monoclinic CoPtGeSi in Pm, #6 | PBE | cell volume per atom 14.3 A^3/atom
ScCu2InO4 in C2/m, -3% biaxial strain in the (001) plane | PBE | conduction-band effective mass 0.53 m_0
zinc-blende GaAs in F-43m, +2% biaxial strain in the (110) plane, other dimensions held | HSE06@PBE | computed minimum vertical band gap 0.808 eV; vs lab value: unstrained GaAs (F-43m): band gap 1.4 eV (300 K)
antifluorite K2Se | r²SCAN | cell volume per atom 37.8 A^3/atom; vs lab value: volume 37.69 Å³/atom (diffraction)
LaY2AlO6 in P3m1 | PBE | conduction-band effective mass 0.58 m_0
FeSb in P63/mmc | LDA (remark: not the ground state) | magnetic moment 0.47 μB per atom
LiCdBi in F-43m | PET-OMat-S (machine-learned potential) | cell volume per atom 27.9 A^3/atom
rhombohedral AlBiSc2O6 in R32, #155 | r²SCAN | conduction-band effective mass 0.95 m_0
monoclinic IrCoSi2 in P21, #4, uniaxially strained by +2% along [100] | PET-OMat-S (machine-learned potential) | cell volume per atom 12.4 A^3/atom
monoclinic Ge3TiO8 in C2/m, #12 | LDA+U | conduction-band effective mass 1.17 m_0
rhombohedral YSc2Ga2N5 in R-3m, #166 | PBEsol | conduction-band effective mass 0.39 m_0
orthorhombic HfSnO4 in Cmmm, #65, uniaxially strained by +2% along [010], zero transverse strain | rSCAN | conduction-band effective mass 0.35 m_0
trigonal Zn6S5Se in P3m1, #156 | PBE | conduction-band effective mass 0.17 m_0
cubic Pb2Ge in Fm-3m, #225 | PET-MAD-S 1.6 (machine-learned potential) | cell volume per atom 30.7 A^3/atom
orthorhombic Hg3Sb in Pmm2, #25, using the Ag3Sb cell parameters | PBEsol (remark: doubtful) | average v_F 9.933 10⁵ m/s
orthorhombic Ti2NbVO8 in Cmm2, #35, under 6 GPa pressure | RPBE | magnetic moment 0.16 μB per atom
CdCoO3 in P4/mmm, at 4 GPa | PBEsol | lattice parameter a 3.595 Å | c 3.875 Å | mass per unit volume 7.274 g/cm³ | ⟨d_NN⟩ 1.974 Å | min. Co–1NN distance 1.797 Å | longest Co–X distance (X = first-shell neighbor) 1.937 Å
trigonal YLuO3 in P3m1, #156 | r²SCAN | reciprocal of the direction-averaged inverse hole effective mass 0.965 m_0
hexagonal HfTaN2 in P-6m2, #187 | PBEsol | formation energy from the elements -1.46 eV atom⁻¹
tetragonal TiCoCu2 in P4mm, #99, +1% (001) biaxial strain | r²SCAN (remark: doubtful: it includes the strain energy of another functional's geometry) | strain-induced change in total energy -0.302 meV/atom
hexagonal BaZrS3 in P63/mmc, #194 | PBE (remark: without LO-TO splitting) | ω_max(Γ) 360 cm^-1
zincblende SiGe | HSE06 | computed minimum vertical band gap 2.193 eV
HfGeSi2O8 in I-4m2 | MS2 | conduction-band effective mass 0.37 m_0
tetragonal AuO2 in P42/mnm, #136 | r²SCAN+rVV10 | near-Fermi-level density of states (DOS, window half-width ≈ 0.2 eV) 0.290 states/eV per atom
NbV2MoSe6 in R3 | SCAN (remark: doubtful) | magnetic moment 0.30 μB per atom
tetragonal MgCuO2 in P4/nmm, #129 | rev-vdW-DF2 | mass per unit volume 3.756 g/cm³ | ⟨d_NN⟩ 1.969 Å | lattice parameter a 3.905 Å | c 6.951 Å | mean distance between the copper site and the 4 closest atoms 1.973 Å
MgZn3O4 in Pm, at 2 GPa | rigid-ion Morse (force field) | cell volume per atom 11.6 A^3/atom
orthorhombic Cu3NbTe2S2 in Cmm2, #35 | r²SCAN | formation energy from the elements -0.55 eV atom⁻¹
simple cubic Sn | SevenNet-l3i5 (machine-learned potential) | Hill shear modulus 10.68 GPa | aggregate Young's modulus Y (VRH) 29.36 GPa | elastic stiffness constant C11 85.37 GPa | elastic stiffness constant C12 15.97 GPa | elastic stiffness constant C44 3.46 GPa | polycrystalline Poisson's ratio ν (Hill average) 0.375; vs lab value: Sn (I41/amd): Young's modulus 49.9 GPa (cast), Poisson's ratio 0.33 (293 K, annealed); Sn (tetragonal, I41/amd): shear modulus 20.4 GPa (polycrystal)
rhombohedral ScIn3O6 in R3, #146, +1.6% biaxial strain in (0001), no Poisson relaxation | PBEsol | conduction-band effective mass 0.25 m_0
Ir2PtNiSi4 in Amm2, -2.4% biaxial strain in the (010) plane | PBE | near-Fermi-level density of states (DOS, window half-width ≈ 0.2 eV) 0.384 states/eV per atom
rhombohedral Sb in R-3m, #166, under 8 GPa pressure | LDA (remark: doubtful) | near-Fermi-level density of states (DOS, window half-width ≈ 0.2 eV) 0.185 states/eV per atom